{"formula": "Mg3CdO4", "sg": "P4/nmm", "xc": "DFT (PBEsol)", "volume [Å³/atom]": 10.5}
{"formula": "TiSi₃O₈", "sg": "Cmmm", "xc": "rigid-ion Morse (force field)", "volume [Å³/atom]": 8.9}
{"formula": "Ga₃AuMg₂", "sg": "Pmm2", "xc": "HSE12+SOC", "volume [Å³/atom]": 18.4}
{"formula": "TiP₂O₆F₂", "sg": "P3̄m1", "case": "(0001)-plane biaxial strain: -0.75%", "xc": "rVV10", "volume [Å³/atom]": 12.9}
{"formula": "AlBN₂", "sg": "R3m", "case": "(0001)-plane biaxial strain: +1%", "xc": "PET-MAD-S 1.6 (machine-learned potential)", "volume [Å³/atom]": 8.3}
{"formula": "AlPtTa", "sg": "F4̄3m", "xc": "r2SCAN meta-GGA", "volume [Å³/atom]": 18.3}
{"formula": "Zr₅C₂N₃", "sg": "P6̄m2", "xc": "HSE06 hybrid DFT", "volume [Å³/atom]": 12.6}
{"formula": "AgEuSeF", "sg": "P4/nmm", "case": "+1% [110] uniaxial strain", "xc": "r2SCAN meta-GGA", "volume [Å³/atom]": 19.8, "measured": "unstrained AgEuSeF (P4/nmm): volume 19.89 Å³/atom (293 K, diffraction)"}
{"formula": "Ta2AuZn", "sg": "P4/mmm", "xc": "rVV10", "volume [Å³/atom]": 17.2}
{"formula": "ZnMg₃RbPAs₂", "sg": "Pmm2", "xc": "mBEEF", "volume [Å³/atom]": 24.6}
{"formula": "Mg₄BeSSe₄", "sg": "R3m", "xc": "HSE06 hybrid DFT", "volume [Å³/atom]": 23.7}
{"formula": "ZnCd₂MgTe₄", "sg": "R3m", "xc": "DFT-LDA", "volume [Å³/atom]": 31.4}
{"formula": "NbSr₂O₄", "sg": "I4/mmm", "case": "-1% [110] uniaxial strain", "xc": "DFT (PBEsol)", "volume [Å³/atom]": 14.3}
{"formula": "Ti₅NbC₆", "sg": "P3̄m1", "case": "+1.5% [0001] uniaxial strain", "xc": "r2SCAN+SOC", "volume [Å³/atom]": 10.4}
{"formula": "W₃NbTa", "sg": "I4mm", "xc": "DFT-LDA", "volume [Å³/atom]": 16.1}
{"formula": "SbRh₃", "sg": "Pm3̄m", "xc": "OFR2", "volume [Å³/atom]": 14.9}